First-principles data

Crystal  Space group  Case  Functional  Remark  Top optical phonon [cm⁻¹]  lab value
MgRh5  P-62m, No. 189  -  HSE03  without LO-TO splitting  319  -
HfTi2N2  Immm, No. 71  at 10 GPa  HISS  without LO-TO splitting  684  -
CdZn3Se4  R3m  +2.4% biaxial strain in the (11-20) plane, other dimensions held  Stillinger-Weber (force field)  without LO-TO splitting  315  -
LaCo2Ga2B  P4/mmm, No. 123  +2.25% shear strain between [100] and [001]  PET-OMat-S (machine-learned potential)  without LO-TO splitting  528  -
V4ZnC2S  P-6m2  -  DFT (PBEsol)  without LO-TO splitting  708  -
zincblende CuO  -  -  r2SCAN meta-GGA  without LO-TO splitting  319  CuO (monoclinic tenorite, C2/c): highest zone-centre phonon 633.5 cm⁻¹ (powder, in situ Raman)
Co2Al2GaSi  Imma  -  r2SCAN meta-GGA  without LO-TO splitting  398  -
MgZnGaAl2  I4mm  -  PET-OMAD-S (machine-learned potential)  without LO-TO splitting  309  -
Pb7Sn3  C2/m, No. 12  -  SevenNet-0 (machine-learned potential)  without LO-TO splitting  72  -
LaRu  Pm-3m  -  HSE06 hybrid DFT  without LO-TO splitting  118  -
AgSn3  R-3m, No. 166  -  PET-OMat-S (machine-learned potential)  without LO-TO splitting  120  -
Ag6Ga  C2/m, No. 12  -  r2SCAN meta-GGA  without LO-TO splitting  155  -
Sr5CaO6  C2/m  -  r2SCAN meta-GGA  without LO-TO splitting  443  -
LaZnAl2Si  I4mm  -  MACE-MPA-0 (machine-learned potential)  without LO-TO splitting  302  -
OsGaIn  I4mm, No. 107  -  PET-OMat-S (machine-learned potential)  without LO-TO splitting  214  -
Ti3Fe2Ga  P4/mmm  -  DFT (PBEsol)  without LO-TO splitting  341  -